1. Mn2Au3Cu [P4/mmm]: GGA-PBEsol calculated bandgap 0.00 eV
2. Ge₂O₆Ti [P-31m, No. 162]: r2SCANh calculated minimum direct band gap 3.818 eV
3. Sr3MgAg2 [P4/mmm]: PET-MAD-S 1.6 (machine-learned potential) atomic volume 31.7 Å3/atom
4. Y3AuCu2 [P4/mmm]: r²SCAN atomic volume 21.6 Å3/atom
5. ordered Ca₂Si₀.₅Ge₀.₅O₄ [F222, No. 22]: HSE atomic volume 13.6 Å3/atom
6. ordered Ti₂Sn₀.₅Ge₀.₅AsTe₂ [I-42m, No. 121], at 3 gigapascals: rVV10 atomic volume 20.7 Å3/atom
7. K2TeBr4I2 [I4/m], +3% biaxial strain in the (001) plane: r²SCAN calculated minimum direct band gap 2.361 eV
8. AlSiS [C2/m]: DFT-LDA highest Gamma-point phonon wavenumber of the calculated cell 527.4 cm⁻¹
9. In4AlP4As [I-4m2]: PET-OMAD-S (machine-learned potential) heat of formation -0.26 eV atom⁻¹
10. Ba2CdWO6 [I4/m], at 4 GPa: r²SCAN calculated bandgap 3.55 eV
11. AgIr₇ [P4/mmm, No. 123], -1% equibiaxial strain in (110): GGA-PBEsol atomic volume 14.2 Å3/atom
12. Al₃Ni₄Zn [P4/mmm, No. 123]: r²SCAN atomic volume 11.7 Å3/atom
13. AgCsMgS₂ [Cmme, No. 67]: PET-OMAD-S+D3(BJ) (machine-learned potential) (remark: without LO-TO splitting) ω_max(Γ) 403 cm⁻¹
14. O₄SiZn₂ [I-42m, No. 121]: GGA-PBEsol atomic volume 12.3 Å3/atom; vs measured: O4SiZn2 (R-3): volume = 12.46 Å³/atom (diffraction)
15. rutile-type O₂Ru, -1.5% equibiaxial strain in (110): GFN1-xTB (tight binding) wavenumber of the lowest-lying optical phonon at the Brillouin zone centre (negative if imaginary) 158.1 cm⁻¹
16. L21 AlNi₂V: r2SCAN+rVV10 DOS within ~0.2 eV of E_F 0.826 states/eV per atom, mean Fermi velocity ⟨v_F⟩ 2.576 10⁵ m/s
17. K2PtF4Cl2 [I4/mmm]: TPSS (remark: doubtful: it includes the strain energy of another functional's geometry) heat of formation -1.80 eV atom⁻¹
18. Mg₃Pd₆Ti₂Zr [Immm, No. 71]: r²SCAN density ρ 7.676 g/cm3, mean NN distance 2.718 Å, lattice parameter a 4.508 Å, length of lattice vector b 6.382 Å, c 13.51 Å, average bond length from Zr to its 8 closest atoms 2.820 Å
19. AlCuNi₂ [P4/mmm, No. 123]: MACE-MPA-0 (machine-learned potential) bulk modulus B 171 GPa
20. AgCOP [P2₁/m, No. 11]: HSE06+D3 atomic volume 20.9 Å3/atom
21. MgPo [F-43m, No. 216]: GGA-PBEsol m_h* (harmonic average over directions) 0.220 m_e, G_VRH 9.23 GPa, modulus of elasticity (Hill average) 25.15 GPa, stiffness matrix element C11 37.96 GPa, stiffness matrix element C12 26.82 GPa
22. Sr2Bi2O7 [Imma]: HSE calculated minimum direct band gap 1.797 eV
23. NSbSe [P2₁/c, No. 14]: r2SCAN+D3(BJ) (remark: doubtful: it relaxed to a cell whose proportions differ from the given one's by over 8%) calculated bandgap 1.45 eV
24. Br₆CdInTl [P312, No. 149]: r2SCAN+rVV10 atomic volume 33.7 Å3/atom